DFT results

1. Si4AsN3O2 (space group No. 1), ordered, space group P1, 54% unlike pairs: DFT-HSE06 calculated band gap 4.38 eV
2. TiTaAl6 (space group No. 12): DFT-PBEsol calculated band gap 0.00 eV
3. In6S7 (space group P21/m): BLYP calculated band gap 0.33 eV [experiment: band gap = 0.64 eV (single crystal, electrical conductivity and Hall coefficient against temperature)]
4. C3H6O (space group No. 14), pressurized to 1.5 GPa: HSE06+D3(BJ) calculated band gap 5.26 eV
5. Hf3MoS5Te3 (space group No. 156): MS-PBEl calculated band gap 0.00 eV
6. Mg4AuCu2Ga (space group R-3m): HSEsol calculated band gap 0.00 eV
7. LaAu2CdGa2 (space group P-3m1), +1.5% uniaxial strain along [0001]: DFT-PBEsol calculated band gap 0.00 eV
8. ordered Mg0.25Cd0.75S (space group No. 160): r²SCAN+D3(BJ) calculated band gap 1.88 eV
9. Pb5S2I6 (space group C2/m): rev-vdW-DF2 calculated band gap 1.73 eV [experiment: optical gap = 2.0 eV (approximate value, reflection spectra)]
10. Cd4STe3 (space group P-43m): r²SCAN+D3(BJ) calculated band gap 1.07 eV
11. Mg7CuO8 (space group No. 166), pressurized to 5 GPa: DFT-r2SCAN calculated band gap 0.00 eV
12. CaSb (space group No. 194), +4.5% biaxial strain parallel to (0001), zero out-of-plane strain: DFT (LDA) calculated band gap 0.00 eV
13. UFeAs2 (space group No. 129): PBEsol+SOC (remark: doubtful) calculated band gap 0.00 eV
14. triclinic CaGe2O5, pressurized to 12 GPa: DFT-HSE06 calculated band gap 5.33 eV
15. SnCN2 (space group No. 166), constrained to the ZnCN2 lattice: DFT-HSE06 calculated band gap 0.00 eV
16. B1 GaN, +0.75% biaxial strain parallel to (110): DD-RSH-CAM calculated band gap 2.28 eV [experiment: unstrained GaN (P63mc): band gap = 3.34 eV]